Calculated properties

hexagonal calcium disilicide (No. 194) by HSE06+D3 → volume per atom 21.4 Å³ per atom [measured: CaSi2 (P-3m1): volume = 22.25 Å³/atom (diffraction)]
monoclinic TlIr3Sb2Te6 (No. 12) by r2SCAN meta-GGA → volume per atom 28.4 Å³ per atom